DFT results

Pb3SeTe2 (Cmmm), at 2 GPa | DFT-r2SCAN | volume 29 Å³ per atom
FeIr3 (Pm-3m), -0.8% uniaxial strain along [001] | BEEF-vdW | net moment 0.0 μB per atom
Sn₂SiGe₃Se₁₂ (P1, No. 1) | TPSSh | theoretical smallest direct gap 1.990 eV
InPb₂ (I4/mmm, No. 139) | DFT-PBEsol (remark: without LO-TO splitting) | top optical phonon 89 cm⁻¹
TaPd₂Au (I4/mmm, No. 139) | DFT-HSE06 | lowest optical phonon at the zone centre (negative if imaginary) 111.2 cm⁻¹
IrNi3Ti6Al2 (P3m1) | AM05 (remark: doubtful: it includes the strain energy of another functional's geometry) | energy of formation -0.4 eV per atom
ordered MgPbS₀.₅Se₁.₅ (P3m1, No. 156) | DFT (LDA) | energy of formation -0.8 eV per atom
Ca2CoO3Br (P4/nmm) | HISS | theoretical band gap 3.7 eV
delafossite CuInO2 (R-3m), -0.5% uniaxial strain along [1-100] | DFT (LDA) | lowest optical phonon at the zone centre (negative if imaginary) 118.5 cm⁻¹
CsLaS₂ (P6₃/mmc, No. 194) | MACE-MPA-0 (machine-learned potential) | energy of formation -1.9 eV per atom
VTe₂ (R3m, No. 160), pressure: 1 GPa | rev-vdW-DF2 | lattice constant a 3.579 Å | lattice constant c 19.71 Å | density 6.976 g/cm³ | mean distance to the nearest neighbour 2.691 Å | shortest distance from Te to its first shell of neighbours 2.688 Å | longest distance from Te to its first shell of neighbours 2.698 Å
MnPtO4 (C2/m) | rev-vdW-DF2 | net moment 0.5 μB per atom
Pd₂AgCu₂In (P3m1, No. 156) | SevenNet-0 (machine-learned potential) | volume 16 Å³ per atom
ordered InZr₀.₅Ti₀.₅F₅ (C2/m, No. 12) | DFT-PBEsol | lattice constant a 10.16 Å | lattice constant b 7.687 Å | lattice constant c 7.983 Å | density 3.413 g/cm³ | mean distance to the nearest neighbour 2.010 Å | β of the conventional cell 119.3 °
ScWN₃ (R3c, No. 161) | DFT-HSE06 | theoretical smallest direct gap 2.551 eV
zeta′-Au₅Sn, +3% (0001) biaxial strain | DFT-PBEsol (remark: doubtful: the k-mesh, or the interpolation on it, may be too coarse) | density of states within about 0.2 eV of the Fermi level 0.338 states/eV per atom | energy relative to the unstrained cell 14.97 meV/atom
LuRuZn₄ (F4̄3m, No. 216) | DFT-HSE06 | volume 15 Å³ per atom
Co2Pd6Ni (Fmmm) | DFT-r2SCAN | lattice constant a 3.836 Å | lattice constant b 11.23 Å | lattice constant c 11.53 Å | density 10.89 g/cm³ | mean distance to the nearest neighbour 2.610 Å | shortest distance from Pd to its first shell of neighbours 2.610 Å
Ca₂TiRh₃ (R3̄m, No. 166), +2.4% (112̄0) biaxial strain | PET-MAD-S 1.6 (machine-learned potential) | volume 19 Å³ per atom
C5H11NO2 (P21/c), at 2 GPa | r2SCAN+D3(BJ) (remark: doubtful: two programs disagree under rVV10) | mean electron mass 3.19 electron masses
Sc₄ZrFe₅ (P4/mmm, No. 123), pressure: 6 GPa | DFT-HSE06 (remark: doubtful) | density of states within about 0.2 eV of the Fermi level 0.616 states/eV per atom | spin polarisation near the Fermi level -27.86 % | largest spin moment on one atom 2.907 μB
beta-CsPbBr₃ | r2SCAN+D3(BJ) | hole mass (harmonic mean over directions) 0.240 m_e [measured: CsPbBr3 (Pnma): hole mass = 0.24 m_e (single crystal, angle-resolved photoelectron spectroscopy)]
Mg₃TeSe₂ (Immm, No. 71), -2% (010) biaxial strain | PET-OMat-S (machine-learned potential) | energy relative to the unstrained cell 7.452 meV/atom | mean in-plane stress, positive in tension -2.713 GPa
TiW₂MoCo₈ (P3m1, No. 156) | MACE-MPA-0 (machine-learned potential) | volume 12 Å³ per atom